Computed values

Au₃InO₆ (space group R3̄m, no. 166), temperature: 300 by r2SCAN+rVV10 => lattice thermal conductivity along c at 300 K by the Boltzmann equation in r2SCAN 1.79 W/(m K)
HgCdTe2 (space group P3m1) by DFT-r2SCAN => lattice thermal conductivity along c at 300 K by the Boltzmann equation in r2SCAN 1.09 W/(m K)
AlTaO₄ (space group I4₁md, no. 109), temperature: 300 by DFT-r2SCAN => lattice thermal conductivity along c at 300 K by the Boltzmann equation in r2SCAN 10.66 W/(m K); vs experimental value: AlTaO4 (C2/m): thermal conductivity = 3.9 W/(m K) (polycrystal, 94.5% dense, 298 K, laser flash with DSC heat capacity)
ZnAl₂SiAs₄ (space group I4̄2m, no. 121), temperature: 300 by DFT-r2SCAN => lattice thermal conductivity along c at 300 K by the Boltzmann equation in r2SCAN 30.59 W/(m K)
MgNb₆O₁₆ (space group P1̄, no. 2), temperature: 300 by DFT-r2SCAN => lattice thermal conductivity along c at 300 K by the Boltzmann equation in r2SCAN 3.20 W/(m K)
LiNbO2 (space group P63/mmc), temperature: 300 by DFT-r2SCAN => lattice thermal conductivity along c at 300 K by the Boltzmann equation in r2SCAN 5.26 W/(m K)
3R-CuGaO₂, temperature: 300 by DFT-r2SCAN => lattice thermal conductivity along c at 300 K by the Boltzmann equation in r2SCAN 43.95 W/(m K)
CuAuGaAlTe₄ (space group I4̄, no. 82), temperature: 300 by r2SCAN+rVV10 => lattice thermal conductivity along c at 300 K by the Boltzmann equation in r2SCAN 1.26 W/(m K)
Be₄SiAs₂Se₃ (space group I4̄m2, no. 119), temperature: 300, grain: 20 by DFT-r2SCAN => lattice thermal conductivity along c at 300 K by the Boltzmann equation in r2SCAN 49.70 W/(m K)
ZnSb2 (space group P41212), temperature: 300 by DFT-r2SCAN => lattice thermal conductivity along c at 300 K by the Boltzmann equation in r2SCAN 5.16 W/(m K)
MgBeSe₂ (space group I4̄2d, no. 122), temperature: 300, grain: 20 by DFT-r2SCAN => lattice thermal conductivity along c at 300 K by the Boltzmann equation in r2SCAN 17.26 W/(m K)
3C-SiC (space group F-43m), temperature: 300 by r2SCAN+rVV10 => lattice thermal conductivity along c at 300 K by the Boltzmann equation in r2SCAN 501.21 W/(m K); vs experimental value: thermal conductivity = 5 W/(cm K) (β (cubic, 3C))
Sc₁₀O₆Se₉ (space group C2/m, no. 12), temperature: 300 by r2SCAN+rVV10 => lattice thermal conductivity along c at 300 K by the Boltzmann equation in r2SCAN 4.59 W/(m K)
Li₂B₄O₇ (space group I4₁cd, no. 110), temperature: 300 by DFT-r2SCAN => lattice thermal conductivity along c at 300 K by the Boltzmann equation in r2SCAN 2.24 W/(m K)
ZnBeTe2 (space group P-4m2), temperature: 300 by DFT-r2SCAN => lattice thermal conductivity along c at 300 K by the Boltzmann equation in r2SCAN 17.70 W/(m K)
LiMg₂GaTe₄ (space group I4̄2m, no. 121), temperature: 300 by DFT-r2SCAN => lattice thermal conductivity along c at 300 K by the Boltzmann equation in r2SCAN 8.39 W/(m K), rise in the lattice thermal conductivity in r2SCAN at 300 K with one isotope of each element 2.5 %
InGa2N3 (space group Cmc21), temperature: 300 by DFT-r2SCAN => lattice thermal conductivity along c at 300 K by the Boltzmann equation in r2SCAN 69.87 W/(m K)
PbZrS₃ (space group Pnma, no. 62), temperature: 300 by r2SCAN+rVV10 => lattice thermal conductivity along c at 300 K by the Boltzmann equation in r2SCAN 1.32 W/(m K)
Sr₂GeI₂ (space group P2₁/m, no. 11), temperature: 300 by r2SCAN+rVV10 => lattice thermal conductivity along c at 300 K by the Boltzmann equation in r2SCAN 0.62 W/(m K)
antifluorite Li₂O, temperature: 300 by DFT-r2SCAN => lattice thermal conductivity along c at 300 K by the Boltzmann equation in r2SCAN 22.39 W/(m K)
CoAlO₃ (space group R3c, no. 161), temperature: 300 by DFT-r2SCAN => lattice thermal conductivity along c at 300 K by the Boltzmann equation in r2SCAN 68.46 W/(m K)
Cd₄AsPI₂ (space group Pc, no. 7), temperature: 300 by r2SCAN+rVV10 => lattice thermal conductivity along c at 300 K by the Boltzmann equation in r2SCAN 0.51 W/(m K)
CoBO₃ (space group R3̄c, no. 167), temperature: 300 by DFT-r2SCAN => lattice thermal conductivity along c at 300 K by the Boltzmann equation in r2SCAN 64.54 W/(m K)
LiBSe₂ (space group P4̄m2, no. 115), temperature: 300, grain: 20 by r2SCAN+rVV10 => lattice thermal conductivity along c at 300 K by the Boltzmann equation in r2SCAN 15.35 W/(m K)
LiTaIrAl (space group F4̄3m, no. 216), temperature: 300 by DFT-r2SCAN => lattice thermal conductivity along c at 300 K by the Boltzmann equation in r2SCAN 37.19 W/(m K)
CeSn₇O₁₆ (space group Fmmm, no. 69), temperature: 300 by DFT-r2SCAN => lattice thermal conductivity along c at 300 K by the Boltzmann equation in r2SCAN 22.56 W/(m K)
ZrSnO₄ (space group Pmn2₁, no. 31), temperature: 300, grain: 20 by DFT-r2SCAN => lattice thermal conductivity along c at 300 K by the Boltzmann equation in r2SCAN 20.54 W/(m K)
SnGeO₄ (space group Cmmm, no. 65), temperature: 300, grain: 20 by DFT-r2SCAN => lattice thermal conductivity along c at 300 K by the Boltzmann equation in r2SCAN 38.97 W/(m K)
KBaHgAs (space group F4̄3m, no. 216), temperature: 300 by r2SCAN+rVV10 => lattice thermal conductivity along c at 300 K by the Boltzmann equation in r2SCAN 0.47 W/(m K)
chalcopyrite BeSiP₂, temperature: 300 by DFT-r2SCAN => lattice thermal conductivity along c at 300 K by the Boltzmann equation in r2SCAN 131.36 W/(m K)
LiBeAlO₃ (space group R3m, no. 160), temperature: 300, grain: 20 by DFT-r2SCAN => lattice thermal conductivity along c at 300 K by the Boltzmann equation in r2SCAN 9.88 W/(m K)
MgGeTeO₆ (space group P4₂nm, no. 102), temperature: 300 by DFT-r2SCAN => lattice thermal conductivity along c at 300 K by the Boltzmann equation in r2SCAN 26.99 W/(m K)